Calculated properties

CaRuO4 in Pbcn was studied in DFT (r2SCAN), where its formation energy equals -1.82 eV/atom. SrS3 in Aea2 was studied in hybrid DFT (HSE06), where its formation energy equals -1.12 eV/atom. Within DFT (r2SCAN), K2NiF4-type Ca2GeO4 in I4/mmm is found to have a formation energy of -2.70 eV/atom. Cs2PdAs2 in Cmcm was studied in r2SCAN+rVV10, where its formation energy equals -0.66 eV/atom. Within DFT (r2SCAN), KRhCd3 in Cmmm is found to have a formation energy of -0.03 eV/atom. CuTaS3 in Pnma was studied in HSE06+D3, where its formation energy equals -0.85 eV/atom. ThRu2 in Fd-3m was studied in DFT (r2SCAN), where its formation energy equals -0.30 eV/atom. Experimentally, ThRu2 (Fd-3m) has a formation enthalpy of -86.69 kJ/mol (high-temperature direct synthesis calorimetry). Sc2IrO6 in P42/mnm was studied in DFT (r2SCAN), where its formation energy equals -2.42 eV/atom. MnV2O5 in Cmcm was studied in r2SCAN+U, where its formation energy equals -2.37 eV/atom. Ca3Mo2O7 in Cc was studied in r2SCAN+U+rVV10, where its formation energy equals -2.75 eV/atom. FeRh3Al4 in P4/mmm was studied in DFT (r2SCAN), where its formation energy equals -0.92 eV/atom. Within DFT (r2SCAN), Na3BiZn2O6 in C2/m is found to have a formation energy of -1.57 eV/atom. Within r2SCAN+rVV10, vacancy-ordered double perovskite Cs2TeBr6 in Fm-3m is found to have a formation energy of -1.25 eV/atom. FeCo3Ga4 in Im-3m was studied in DFT (r2SCAN), where its formation energy equals -0.13 eV/atom. Within DFT (r2SCAN), MgGa2SiN4 in I-42m is found to have a formation energy of -0.97 eV/atom. Mg4SiS6 in Cc was studied in DFT (r2SCAN), where its formation energy equals -1.41 eV/atom. MgMnN2 in Pna21 (no spin) was studied in DFT (r2SCAN), where its formation energy equals -0.49 eV/atom. Ba2Mg3H10 in C2/m was studied in r2SCAN+rVV10, where its formation energy equals -0.49 eV/atom. Within DFT (r2SCAN), Fe2Pt in I4/mmm is found to have a formation energy of -0.19 eV/atom. Within r2SCAN+U+rVV10, farringtonite-type Co3(PO4)2 in P21/c is found to have a formation energy of -2.00 eV/atom. inverse spinel Zn2SnO4 in Imma was studied in DFT (r2SCAN), where its formation energy equals -1.72 eV/atom. Within DFT (r2SCAN), MgIn in P4/mmm is found to have a formation energy of -0.14 eV/atom. Within DFT (r2SCAN), AuNbS2 in P-6m2 is found to have a formation energy of -0.95 eV/atom. Ti3IrO in Cmcm was studied in DFT (r2SCAN), where its formation energy equals -1.61 eV/atom. Within DFT (r2SCAN), La2PdGa in P21/m (spin-restricted) is found to have a formation energy of -0.72 eV/atom. Within DFT (r2SCAN), CsCl-type TiFe is found to have a formation energy of -0.23 eV/atom. When it is measured, the formation enthalpy is -45 kJ/mol (at 298 K, by solution calorimetry). Within DFT (r2SCAN), barium monoferrite (BaFe2S4) is found to have a formation energy of -1.16 eV/atom. K3Sb in P63/mmc was studied in r2SCAN+rVV10, where its formation energy equals -0.55 eV/atom. In experiments on K3Sb (P63/mmc), the formation enthalpy is -188 kJ/mol (hexagonal DO18, 298 K). Within DFT (r2SCAN), Rb2GeS3 in C2/m is found to have a formation energy of -1.12 eV/atom. Ba3AlF9 in Pnma was studied in DFT (r2SCAN), where its formation energy equals -4.13 eV/atom. anticotunnite Li2O was studied in DFT (r2SCAN), where its formation energy equals -1.89 eV/atom. In the lab, Li2O (Fm-3m) shows a formation enthalpy of -599 kJ/mol, or -2.07 eV/atom (298 K). Ca2CdP2 in Cmc21 was studied in DFT (r2SCAN), where its formation energy equals -1.09 eV/atom.